Computed values

[DFT (LDA)] In2Al2PAs3(010) slab in Cm, thickness t = 8.2 Å: calculated bandgap energy = 1.15 eV
[DFT-PBE] Ta2O5 (tantalum pentoxide) in Cmmm: calculated bandgap energy = 2.22 eV; vs expt.: Ta2O5 (phase not stated): band gap = 3.85 eV (crystalline)
[optB86b-vdW] RuPdSi2 in P2_1: calculated bandgap energy = 0.00 eV
[DFT-r2SCAN] BaSnS2 in P2_1/c: calculated bandgap energy = 2.00 eV; vs expt.: band gap = 2.4 eV (monoclinic)
[DFT-PBEsol] Pb2HfNbO6 in P4/mmm: calculated bandgap energy = 0.00 eV
[DFT-PBE] MoGeSi(100) slab in Pnma, thickness t = 9.3 Å: calculated bandgap energy = 0.00 eV
[DFT-HSE06] Pb3Se2Te in C2/c: calculated bandgap energy = 0.96 eV
[PBE0@PBE] 3R-tungsten disulfide, 2D sheet, 2L: calculated bandgap energy = 2.57 eV; vs expt.: WS2 (R3m): optical gap = 2.12 eV (nanostructure, 1 layer, 12 K, reflection contrast)
[DFT-PBEsol] CaSbAsO6 in P312: calculated bandgap energy = 3.14 eV
[LAK] PbS (lead sulfide) in P6_3mc: calculated bandgap energy = 1.02 eV; vs expt.: PbS (phase not stated): band gap = 0.41 eV (bulk crystal)
[PBE0@PBE] CdZnS2 in P3m1: calculated bandgap energy = 3.18 eV
[r2SCAN+rVV10] CsLuS2(11-20) slab in R-3m, thickness t = 7.9 Å: calculated bandgap energy = 2.84 eV
[HSE06@PBE] GeSiO4 in I41md, (110) surface, 4.3 Å film: calculated bandgap energy = 5.00 eV
[HSE06@PBE] Ga2AlAsSb2(100) slab in Imm2, thickness t = 8.6 Å: calculated bandgap energy = 1.04 eV
[PBE0@PBE] AgAlSSe(010) slab in Cc, thickness t = 4.2 Å: calculated bandgap energy = 4.46 eV
[DFT-PBEsol] ZrPtSi in F-43m: calculated bandgap energy = 1.39 eV
[PBEsol+D3] tetradymite-type Sb2SeTe2, 2D sheet, 3L: calculated bandgap energy = 0.26 eV; vs expt.: bulk Sb2SeTe2 (R-3m): band gap = 0.34 eV (296 K, optical transmission)
[DFT-PBE] tetradymite-type Bi2Se2Te, 2D sheet, 3L: calculated bandgap energy = 0.64 eV; vs expt.: bulk Bi2Se2Te (alloy, R-3m): band gap = 0.25 eV (ARPES at 10-80 K)
[HSE06@PBE] Ca2NCl in R-3m, (11-20) surface, 7.2 Å film: calculated bandgap energy = 2.09 eV
[PBE+D3(BJ)] LiAg2Cd in Fm-3m, (110) surface, 6.9 Å film: calculated bandgap energy = 0.00 eV
[PBE+D3] chalcopyrite copper indium diselenide(110) slab, thickness t = 8.3 Å: calculated bandgap energy = 0.61 eV; vs expt.: bulk CuInSe2 (chalcopyrite, I-42d): band gap = 1.0 eV (direct)
[DFT-PBE] Sc2TaNbO8 in P1: calculated bandgap energy = 2.63 eV
[DFT-r2SCAN] RuNiCu(110) slab in I4mm, thickness t = 3.7 Å: calculated bandgap energy = 0.00 eV
[DFT (LDA)] Tl3GeF7 in P4/mbm: calculated bandgap energy = 3.36 eV